Q: What does PET-OMat-S (machine-learned potential) give for hexagonal Hf2SiO (#194) (+1% biaxial strain in the (0001) plane)?
A: The lowest q = 0 optical phonon frequency ν_opt (minus sign if imaginary) is 55.88 cm⁻¹.

Q: What does DFT (r2SCAN) give for VMoSi2 (Pmm2) (on the lattice of TiMoSi2)?
A: The electrical resistivity at 300 K is 26.2 μΩ-cm.

Task: estimate the DFT (PBEsol) result for monoclinic TiNbGe2Si2 (#5) (remark: without LO-TO splitting).
Answer: highest-frequency Γ mode without LO–TO splitting 378 cm⁻¹

Task: estimate the SG4 result for orthorhombic zirconium orthogermanate (ZrGeO4) (#65) (+1.5% biaxial strain in the (001) plane, other dimensions held).
Answer: calculated energy gap 1.28 eV

Q: What does r2SCAN+D3(BJ) give for monoclinic LuInSi2O7 (#5)?
A: The calculated energy gap is 4.20 eV.

Q: What does DFT-LDA give for güggenite (MgCu2O3)?
A: The volume is 9.8 Å³/atom.
Experiment gives it a volume of 9.94 Å³/atom (diffraction).

Q: What does DFT (PBEsol) give for trigonal BaSrAl2Ga2O8 (#147) (+0.5% biaxial strain in the (0001) plane)?
A: The volume is 14.0 Å³/atom.

Task: estimate the hybrid DFT (HSE06) result for HgZn3SeTe3 (Pmm2) (+1.12% shear strain between [100] and [010]).
Answer: average distance from each atom to its closest neighbor 2.607 Å, shortest Te nearest-neighbour distance 2.653 Å and longest center-to-vertex distance in the Te coordination polyhedron 2.802 Å